## CdHgS2 (R3m), Al substituting for Cd, 1 in 7
PBEsol results
cell length a: 4.142 Å
unit-cell parameter c: 20.11 Å
mean distance between the dopant and its 4 nearest neighbours: 2.294 Å
change in average atomic volume: -0.607 %

## monoclinic Ga4PAs3 (Pm), Ge at the As position (site 1 of 3), 8.33% Ge doping
PBEsol results
cell length a: 6.540 Å
b lattice parameter: 3.936 Å
unit-cell parameter c: 6.837 Å
mean distance between the dopant and its 4 nearest neighbours: 2.410 Å
change in average atomic volume: 0.010 %

## Ca3WO6 (P21/c)
r2SCAN results
cell length a: 5.545 Å
b lattice parameter: 5.834 Å
unit-cell parameter c: 9.719 Å
lattice parameter β (conventional cell): 124.5 degrees
measured: a = 5.546, b = 5.809 Å (powder X-ray diffraction, on the paper's own axes)

## tetragonal Li3Cl2I (I4/mmm)
PBEsol results
cell length a: 3.882 Å
unit-cell parameter c: 15.97 Å
density: 3.017 g/cm3
average nearest-neighbor distance ⟨dNN⟩: 2.508 Å
mean separation ⟨d⟩ between iodine and its 6 closest neighbors: 2.785 Å

## hexagonal silver arsenide (P63cm)
PBEsol results
cell length a: 7.756 Å
unit-cell parameter c: 8.160 Å

## monoclinic WMoO6 (P21/m), N at the O position (site 2 of 6), 4.17% N doping
rev-vdW-DF2 results
cell length a: 3.851 Å
b lattice parameter: 3.739 Å
unit-cell parameter c: 14.24 Å
mean separation between the doped site and its nearest neighbour (NN): 1.740 Å
change in average atomic volume: 0.537 %

## orthorhombic Cs2P3 (Fmmm)
PBEsol results
cell length a: 9.351 Å
b lattice parameter: 9.886 Å
unit-cell parameter c: 14.99 Å
measured: a = 9.438 Å (diffraction, on the paper's own axes)

## tetragonal ZrCuSiAs (P4/nmm)
r2SCAN results
cell length a: 3.651 Å
unit-cell parameter c: 9.712 Å
measured: a = 3.674, c = 9.571 Å (ZrCuSiAs type)

## B1 potassium iodide
PBEsol results
cell length a: 6.984 Å
measured: a = 7.052 Å (NaCl structure, x-ray diffraction)

## orthorhombic Ti3TaSi8 (Amm2)
PBE results
cell length a: 7.190 Å
b lattice parameter: 3.546 Å
unit-cell parameter c: 13.65 Å

## cubic Sn3SiGe4 (P-43m)
PBE results
cell length a: 6.053 Å

## ZnO (R3m), In substituting for Zn (site 4 of 5), 6.67% In
PBEsol results
cell length a: 3.251 Å
unit-cell parameter c: 39.64 Å
mean distance between the dopant and its 4 nearest neighbours: 2.093 Å
change in average atomic volume: 2.788 %

## trigonal In2GaB3N3P3 (P31m)
PBE results
cell length a: 5.752 Å
unit-cell parameter c: 5.608 Å

## tetragonal TiBrCl (P4/nmm)
LDA results
cell length a: 4.410 Å
unit-cell parameter c: 6.215 Å

## hexagonal HfZr3N4 (P-6m2), B at the N position (next to 3 Hf and 3 Zr), 1/16 substitution
r2SCAN results
cell length a: 3.190 Å
unit-cell parameter c: 10.97 Å
mean distance between the dopant and its 6 nearest neighbours: 2.309 Å
change in average atomic volume: 1.237 %

## Ni2GaBi (Pmn21)
PBE results
cell length a: 4.053 Å
b lattice parameter: 6.236 Å
unit-cell parameter c: 5.171 Å
density: 10.06 g/cm3
average nearest-neighbor distance ⟨dNN⟩: 2.540 Å
minimum atomic pair distance r_min: 2.460 Å